Calculated properties

According to an optimally tuned hybrid with spin-orbit coupling, Sr4ZrO6 [R-3c] has a theoretical bandgap of 6.04 eV.
At the r2SCAN level, a (105)-oriented Mn4FeAl5 surface [P4/mmm] shows a work function φ of 4.62 eV.
At the HSE06 level, AgAlBr4 [P-42c] shows a theoretical bandgap of 4.38 eV.
At the r2SCAN level, HfZrTi2Sb2 [I4mm] shows an atomic volume of 20.4 Å³ per atom.
According to ensemble Monte Carlo (on r²SCAN's valleys corrected by HSE06), chalcopyrite copper gallium sulfide has a 600 K electron velocity roll-off from the peak field Ep to 2E_p of 31 %, an electron vd,max (600 K) of 1.133 10⁷ cm/s, an applied field at 600 K needed to bring electrons to 90% of their highest drift velocity of 35 kV/cm, a Monte Carlo electron mobility along the field at 600 K of 370 cm²/(V s), a field of maximum electron drift velocity E_peak (T = 600 K) of 50 kV/cm and an average carrier energy for electrons at 600 K under a 100 kV/cm applied field of 0.588 eV.
According to r2SCAN, CaRhIn [Pnma] has an E_f of -0.61 eV/atom.
At the r2SCAN level, a (10-11)-oriented Zr2InN MAX phase surface shows a work function φ of 3.81 eV.
According to r2SCAN, a (151)-oriented YInSn2 surface [Cmmm] has a work function φ of 4.08 eV.
According to HSE06, In4SnTe7 [Pc] has a theoretical smallest direct gap of 1.82 eV.
At the r2SCAN level, CdAlBiTe [R3m] shows a largest principal value of the r2SCAN BTE lattice thermal conductivity tensor at 300 K of 7.09 W/m-K.
According to Boltzmann equation in r²SCAN, Ag2InGaTe4 [I-4] has a r2SCAN BTE coherent share of κ_lat at 300 K of 5.00 %, a ratio of the largest to the smallest principal lattice thermal conductivity at 300 K calculated with r2SCAN of 1.05, a r2SCAN phonon thermal conductivity κph in the direction of poorest heat conduction at 300 K of 1.64 W/m-K, a mean relative phonon linewidth at 300 K (r2SCAN) of 4.0 % and a mean κ_lat at T = 300 K obtained by solving the phonon Boltzmann equation with r2SCAN force constants of 1.70 W/m-K.
According to r2SCAN, a (21-30)-oriented Ba3Ir surface [P6_3/mcm] has a surface formation energy of 0.24 J/m^2.
According to r²SCAN+rVV10, BaMgTe2 [Pnma] has a bulk modulus K of 34 GPa.
At the r2SCAN level, HfTi2Al5 [I4/mmm] shows a shear elastic modulus of 86 GPa and a modulus of elasticity of 207 GPa.
According to r2SCAN, La5NiPb3 [P6_3/mcm] has a D_calc of 7.87 g/cm3, a decomposition energy (negative if stable) of 42 meV per atom, a cohesion energy of 4.32 eV/atom and a D(EF) of 0.78 per eV per atom.
At the rev-vdW-DF2 level, NbSe5 [C2/m] shows an atomic volume of 23.4 Å³ per atom.
At the HSE06 level, Bi3MoO7 [C2] shows a maximum magnetic moment on an individual atom of 0.43 μ_B and a volume magnetization μ0M of 0.00 T.
According to r2SCAN, Y5Zn2Sb [I4/mcm] has a principal plasma energy ratio ħω_p,mid/ħω_p,max of 0.91, a solar absorptance αs (flat surface) of 46 %, a T_vis (daylight, 200 nm thick film) of 0.00 %, a negative of the ratio of the real to the imaginary part of the permittivity at 555 nm of 0.31, a reflectivity at 555 nm of 47 % and a difference in %R between polarizations (λ = 555 nm) of 23 points.
According to r²SCAN, with independent particles, Ca3Gd2Bi3 [P63/mcm] has an extinction coefficient k of the film at 365 nm of 2.25 and an index of refraction of the film at 365 nm of 2.73.
According to r²SCAN+U, Sc2MoO6 [P321] has a total magnetic moment per atom of 0.00 μB/atom.
According to AMSET without the carriers' screening of phonons (r²SCAN's bands fitted to HSE06's, with spin-orbit coupling), Ba3CeTe7 [Imm2] has a ratio of POP to total scattering rate for electrons in the pristine crystal at T = 300 K of 78 %, a ratio of the maximum n-type power factor along the best axis to the worst-axis power factor at the same carrier concentration (AMSET, 300 K) of 338.4, a maximum n-type power factor along the best axis at 300 K (AMSET) of 29.7 μW/(cm K²), an electrical conductivity at an electron concentration of 10¹⁹ cm⁻³ and 300 K (AMSET) of 119 S/cm and an electron mobility at n = 10¹⁹ cm⁻³ and 300 K (AMSET) of 74 cm²/(V s).
As measured, Mg2Ge (Fm-3m) has a thermal conductivity of 6.28 W/(m K) (300 K, measured total) and a thermal conductivity of 6.6 W/(m K) (antifluorite, lattice part). At the r2SCAN level, antifluorite magnesium germanide [Fm-3m] shows a lattice thermal conductivity along the a axis at 300 K from the Boltzmann transport equation with r2SCAN of 10.14 W/m-K, a component of the lattice thermal conductivity tensor along b at 300 K (DFT-r2SCAN, BTE) of 10.14 W/m-K, a κL,c(300 K) from DFT (r2SCAN) + phonon BTE of 10.14 W/m-K, a κ-weighted median phonon MFP (r2SCAN, BTE, 300 K) of 14.6 nm, an average LTC at 300 K excluding isotope scattering, from r2SCAN Boltzmann transport calculations of 10.85 W/m-K and a four-phonon contribution to the total scattering rate of heat-carrying phonons at 300 K (BTE, r2SCAN) of 8.0 %.
At the r2SCAN level, a (0001)-oriented NaBaY(BO3)2 surface [R-3] (remark: may be polar) shows a surface formation energy of 0.79 J/m^2.
At the r²SCAN+rVV10 level, Pb4InTe5 [I4/mmm] shows a shear elastic modulus of 24 GPa and a modulus of elasticity of 62 GPa.
In experiments on CaMnO3 (Pnma), the thermal conductivity is 3.5 W/(m K) (orthorhombic perovskite, undoped, approximate). At the HSE06 level, CaMnO3 [Pnma] (remark: without scattering by spins) shows a κL along a at 300 K (HSE06, BTE) of 8.88 W/m-K, a κph,b (300 K, HSE06 BTE) of 8.54 W/m-K, a BTE-predicted c-direction phonon thermal conductivity κph at 300 K in HSE06 of 8.32 W/m-K, an orientation-averaged phonon thermal conductivity at 300 K excluding phonon-isotope scattering (BTE with the HSE06 hybrid functional) of 8.64 W/m-K and a BTE-calculated κ_latt in the direction of easiest heat flow at 300 K (DFT-HSE06) of 8.88 W/m-K.
At the r2SCAN level, Y3GaO6 [Cmc2_1] shows a hydrostatic piezoelectric strain constant of 0.373 pC/N, a minimum principal piezoelectric strain coefficient for a field along the polar axis of -1.1 pC/N, a maximum shear piezoelectric coefficient of 5.6 pC/N and a highest piezoelectric coupling k² for thickness-shear vibration of 1.4 %.
According to r²SCAN0, of the electrons alone, at long wavelengths, Ba4Pt3O9 [P1] has a birefringence δ of 0.300 and a refractive index n of 2.098.
At the r2SCAN level, a (10-12)-oriented YGa3 surface [P6_3/mmc] shows a surface formation energy of 1.14 J/m^2.
At the revTPSS level, C14 ZrAl2 [P63/mmc] shows a total magnetic moment per atom of 0.00 μB/atom.
At the r2SCAN level, Ca4Au [C2/m] shows a bulk modulus K of 24 GPa.
At the r²SCAN+U level, Ni4TiGeO8 [F-43m] shows a Λ50 (r2SCAN+U phonon BTE, 300 K) of 131.2 nm and a 4-phonon to total scattering rate ratio τ_4ph⁻¹/τ_tot⁻¹ for heat-carrying modes (phonon BTE, r2SCAN+U, 300 K) of 3.4 %.
At the r2SCAN level, LaPd6Cu6 [Immm] shows a D_calc of 10.14 g/cm3, a decomposition energy (negative if stable) of 0 meV per atom, a cohesion energy of 4.33 eV/atom and a D(EF) of 0.30 per eV per atom.